First-principles data

trigonal Bi$_2$RuZr$_6$ in P31m, trigonal, neutral Bi vacancy, 27-atom cell, from the pure elements / r2SCAN meta-GGA / formation energy: 3.6 eV
ZnMn3O7 in R-3 / r2SCAN meta-GGA (remark: not the ground state) / lattice constant a: 7.526 Å / lattice constant c: 14.30 Å; vs experiment: a = 7.55, c = 14.22 Å (X-ray diffraction)
cubic CrInCs$_2$Br$_6$ in Fm$\bar{3}$m, cubic, neutral Br vacancy, 30-atom cell / DFT (PBEsol) (remark: not the ground state) / net spin moment of the cell: 10 μB / largest spin moment on one atom: 3.509 μB
cubic Zn$_3$Hf$_3$N in Fd$\bar{3}$m, cubic, Fe-on-Zn substitution (6-fold site), 1 in 12 / r2SCAN meta-GGA / spin polarisation near the Fermi level: 5.11 % / net spin moment of the cell: 0.163 μB
MgHgS2 in R-3m, (11-20) surface, 7.9 Å film / PET-OMat-S+D3(BJ) (machine-learned potential) / surface energy: 0.5 J/m2
cubic Ta$_2$Zr in Fd$\bar{3}$m, cubic, neutral antisite Zr on the Ta sublattice, 24-atom cell / HSE06 hybrid DFT / density of states within about 0.4 eV of the Fermi level: 1.608 states/eV per atom
tetragonal RuTi$_3$ in P4/mmm, tetragonal, Hf-on-Ti substitution (14-fold site), 1 in 24 / r2SCAN+SOC / density of states within about 0.4 eV of the Fermi level: 1.088 states/eV per atom
monoclinic Ag$_3$CsTe$_2$ in C2/m, monoclinic / r2SCAN meta-GGA / bulk modulus: 12 GPa
In2SbSe in P4/mmm, (110) surface, 14.8 Å film / DFT-LDA / density of states within about 0.2 eV of the Fermi level: 0.297 states/eV per atom
tetragonal Cu$_2$SrAsSb in P4/nmm, tetragonal, Bi-on-Sb substitution, 1 in 8 / PBEsol+D3 / density of states within about 0.4 eV of the Fermi level: 0.352 states/eV per atom
trigonal SnGe$_4$Si$_7$ in P3m1, trigonal, neutral Si vacancy (site 2 of 7), 36-atom cell / DFT (PBEsol) / calculated gap between filled and empty levels: 0.000 eV
monoclinic ZnLaC in C2/m, monoclinic, Ga-on-Zn substitution, 1 in 8 / r2SCAN+SOC / density of states within about 0.4 eV of the Fermi level: 0.616 states/eV per atom